At the GGA-PBEsol level, rhombohedral MoNa₂O₆Si (R-3) shows a volume of 9.9 Å³ per atom. In the lab, unstrained CdTe (F-43m) shows a band gap of 1.44 eV (298 K). According to WC, zinc-blende CdTe (F-43m) (+1% uniaxial strain along [111], other dimensions held) has a calculated smallest direct gap of 0.565 eV. In the lab, unstrained HgSe (F-43m) shows a volume of 28.07 Å³/atom (diffraction). At the LDA level, zinc-blende mercury selenide (-0.75% isotropic strain within the (001) plane) shows a volume of 27.8 Å³ per atom. At the LDA level, monoclinic Ge₂MnMo (P2₁) (+1% isotropic strain within the (001) plane) shows a magnetic moment of 0.57 μB per atom. According to GGA-PBEsol, monoclinic P₃Sb (Pm) (remark: doubtful) has a mean Fermi velocity of 4.698 10⁵ m/s. According to SevenNet-0+D3(BJ) (machine-learned potential), Rb2PdF6 (Fm-3m) (remark: without LO-TO splitting) has a highest zone-center phonon of 598 cm⁻¹. According to GGA-PBE, trigonal CO₄Si (P-3m1) has a volume of 14.0 Å³ per atom. At the r²SCAN level, huebnerite manganese tungstate (spins antiparallel between neighbouring (001) planes) shows a magnetic moment of 0.00 μB per atom. According to SevenNet-l3i5 (machine-learned potential), SnGe3Te4 (Cm) has a volume of 29.7 Å³ per atom. According to PET-OMAD-S+D3(BJ) (machine-learned potential), trigonal ClPZr (P3m1) (-1.2% isotropic strain within the (0001) plane) has a lowest optical phonon at the zone centre (negative if imaginary) of 147.5 cm⁻¹. At the PBE+D3(BJ) level, rhombohedral Br₂LaZr (R3m) (-1% isotropic strain within the (0001) plane) shows a lattice constant a of 3.652 Å, a lattice constant c of 29.52 Å, a density of 5.699 g/cm³, a mean distance to the nearest neighbour of 2.907 Å, a shortest distance from Zr to its first shell of neighbours of 2.778 Å and a longest distance from Zr to its first shell of neighbours of 2.778 Å. Measurements on unstrained BN (hexagonal (α-BN), P63/mmc) find a band gap of 6.0 eV (approximate). At the PBE0@PBE level, wurtzite boron nitride (+2% uniaxial deformation along [0001], cell otherwise fixed) shows a calculated band gap of 7.21 eV. At the PBE+D3(BJ) level, monoclinic HfSSe (P2/m) (+3% biaxial (100) strain at constant perpendicular cell length) shows a mean in-plane stress, positive in tension of 4.189 GPa. At the GGA-PBEsol level, tetragonal Ru₂Ta₃ (P4/mmm) (at p = 1.5 GPa) shows a change in volume of -0.561 %. At the r²SCAN+SOC level, rhombohedral lithium osmate (R-3c) shows a calculated band gap of 0.00 eV. According to r²SCAN, Ta2WN3 (P3) has a density of states within about 0.4 eV of the Fermi level of 0.359 states/eV per atom. In experiments on Mg0.5Zn0.5O (alloy), the band gap is 4.5 eV (film, metastable solid solution). At the PBE0 level, rhombohedral MgO₂Zn (R-3m) shows a calculated band gap of 4.84 eV. Measurements on unstrained GaAs (F-43m) find a highest zone-centre phonon of 269.1 cm⁻¹ (polycrystal, 295 K, micro-Raman). At the Tersoff (force field) level, cubic gallium arsenide (+1% isotropic strain within the (110) plane) (remark: without LO-TO splitting) shows a highest zone-center phonon of 344 cm⁻¹. According to GGA-PBEsol, a sheet of MoS2 (+3% uniaxial strain along a shortest lattice vector, other dimensions held) has a hole mass (harmonic mean over directions) of 2.038 m_e, an energy relative to the unstrained cell of 10.83 meV/atom and a uniaxial stress, positive in tension of 3.887 N/m. At the GGA-PBE level, orthorhombic InN₃Sc₂ (Immm) shows a volume of 12.1 Å³ per atom. At the rSCAN level, hexagonal HfS₄W (P-6m2) shows a calculated band gap of 0.00 eV. At the revTPSS level, orthorhombic Fe₂MnPt (Pmm2) (uniaxial strain ε = +3% along [010]) shows a magnetic moment of 2.40 μB per atom. According to PBE+D3(BJ), trigonal NbS₃SeW (P3m1) (-2% isotropic strain within the (0001) plane) has a volume of 18.0 Å³ per atom. Experiment gives CdSnO3 (phase not stated) a bulk modulus of 185 GPa. According to GGA-PBEsol, CdSnO3 (R3c) has a bulk modulus of 163 GPa.